Co<sub>6</sub>ScGe<sub>6</sub> (space group P6/mmm, No. 191)
functional: DFT-PBE
maximum site-projected spin moment: 0.000 Bohr magnetons

Ni<sub>2</sub>K<sub>2</sub>Cs<sub>4</sub>O<sub>5</sub> (space group C2/m, No. 12)
functional: PBE+U
maximum site-projected spin moment: 1.600 Bohr magnetons

Zr<sub>2</sub>CoO<sub>5</sub> (space group Cmcm, No. 63)
functional: DFT-r2SCAN
maximum site-projected spin moment: 2.690 Bohr magnetons

Mn2OS (space group R-3m)
functional: DFT-PBEsol
maximum site-projected spin moment: 4.021 Bohr magnetons
orientationally averaged effective hole mass (harmonic average): 0.380 mₑ

layered perovskite MnK<sub>2</sub>F<sub>4</sub>, +1.5% uniaxial strain along [110]
functional: rev-vdW-DF2+U
maximum site-projected spin moment: 4.638 Bohr magnetons
measured: unstrained MnK2F4 (K2NiF4 type, I4/mmm): ordered moment 4.54 μB (single crystal, for Mn, 4.2 K, neutron scattering)

Cr<sub>4</sub>AlCuS<sub>8</sub> (space group F-43m, No. 216), -1% biaxial strain in the (111) plane
functional: DFT-PBE
maximum site-projected spin moment: 2.892 Bohr magnetons
total energy per atom referenced to zero strain: 2.048 meV/atom
mean in-plane stress (negative in compression): -1.746 GPa
measured: unstrained Cr4AlCuS8 (F-43m): ordered moment 2.2 μB (for Cr, 2 K, powder neutron diffraction)

Cr<sub>2</sub>LaBO<sub>6</sub> (space group R32, No. 155)
functional: DFT-PBE
maximum site-projected spin moment: 2.546 Bohr magnetons

AlCoLa<sub>2</sub>O<sub>6</sub> (space group P4/mmm, No. 123)
functional: DFT-PBEsol
remark: doubtful
maximum site-projected spin moment: 1.097 Bohr magnetons

FeK<sub>2</sub>Si<sub>2</sub>O<sub>6</sub> (space group C222<sub>1</sub>, No. 20)
functional: PBE+U
maximum site-projected spin moment: 3.710 Bohr magnetons

Na3LiFe4Se8 (space group P1)
functional: DFT-PBE
remark: doubtful
maximum site-projected spin moment: 3.133 Bohr magnetons

double perovskite MoNiBa<sub>2</sub>O<sub>6</sub>
functional: DFT-PBE
maximum site-projected spin moment: 1.605 Bohr magnetons
measured: ordered moment 2.04 μB (for Ni, by neutron diffraction, on a powder)

CrTaO4 (space group I41md), +3% biaxial strain in the (001) plane, other dimensions held
functional: DFT-PBE
maximum site-projected spin moment: 3.019 Bohr magnetons

Ni<sub>9</sub>BaAs<sub>5</sub> (space group P6<sub>3</sub>/mmc, No. 194)
functional: DFT-PBE
maximum site-projected spin moment: 0.000 Bohr magnetons

SnCoNa<sub>2</sub>O<sub>4</sub> (space group Pc, No. 7)
functional: DFT-r2SCAN
maximum site-projected spin moment: 2.630 Bohr magnetons

Ni<sub>2</sub>Na<sub>4</sub>Rb<sub>2</sub>O<sub>5</sub> (space group P4<sub>2</sub>/mnm, No. 136)
functional: DFT-r2SCAN
maximum site-projected spin moment: 1.350 Bohr magnetons

Ta3Co3Ge2Si (space group P21/m)
functional: DFT-PBE
maximum site-projected spin moment: 0.000 Bohr magnetons

ReTe<sub>2</sub> (space group P-3m1, No. 164)
functional: DFT-HSE06
maximum site-projected spin moment: 1.848 Bohr magnetons

VTi<sub>2</sub>HfO<sub>8</sub> (space group Pm, No. 6)
functional: DFT-PBEsol
maximum site-projected spin moment: 0.732 Bohr magnetons

Ag<sub>3</sub>Mn<sub>2</sub>Ti<sub>4</sub>O<sub>13</sub> (space group C2/m, No. 12)
functional: PBE+U
maximum site-projected spin moment: 3.560 Bohr magnetons

Sc2FeNiO6 (space group P21/c, #14)
functional: PBE+U
maximum site-projected spin moment: 4.190 Bohr magnetons

PtCrS<sub>4</sub> (space group P2/m, No. 10), +3% biaxial strain in the (100) plane
functional: DFT-HSE06
maximum site-projected spin moment: 2.846 Bohr magnetons

Ir<sub>2</sub>MnSr<sub>7</sub>O<sub>12</sub> (space group R32, No. 155)
functional: DFT-r2SCAN
maximum site-projected spin moment: 4.470 Bohr magnetons

NiRu<sub>3</sub>Si<sub>3</sub> (space group Pnma, No. 62)
functional: DFT-PBE
maximum site-projected spin moment: 0.000 Bohr magnetons

MnCaSe<sub>2</sub> (space group I4<sub>1</sub>/amd, No. 141)
functional: BLYP
maximum site-projected spin moment: 4.271 Bohr magnetons

CrHgLi<sub>2</sub>F<sub>7</sub> (space group Ima2, No. 46)
functional: DFT-r2SCAN
maximum site-projected spin moment: 2.850 Bohr magnetons

MnVO3F2 (space group P21/m)
functional: DFT-r2SCAN
maximum site-projected spin moment: 3.730 Bohr magnetons

Bi<sub>2</sub>MnF<sub>12</sub> (space group I-42d, No. 122)
functional: PBE+U
maximum site-projected spin moment: 4.650 Bohr magnetons

NbCrO<sub>4</sub> (space group I-4m2, No. 119), +1% biaxial strain in the (110) plane
functional: DFT-PBEsol
remark: doubtful: differences from other cells or methods may come from unequal k-meshes, smearings or other settings
maximum site-projected spin moment: 2.326 Bohr magnetons

Cu2FeSnS4 (space group Fmm2), +1% uniaxial strain along [100]
functional: PBE0
maximum site-projected spin moment: 3.416 Bohr magnetons

NiCsP<sub>3</sub>O<sub>9</sub> (space group P-6c2, No. 188)
functional: PBE+U
maximum site-projected spin moment: 1.850 Bohr magnetons

MnGeO<sub>3</sub> ilmenite
functional: DFT (LDA)
maximum site-projected spin moment: 4.333 Bohr magnetons
measured: ordered moment 4.6 μB (for Mn, at 4.2 K, by neutron diffraction, on a powder)

Cr<sub>2</sub>Ti<sub>2</sub>CaO<sub>9</sub> (space group Pmmn, No. 59)
functional: PBE+U
maximum site-projected spin moment: 2.090 Bohr magnetons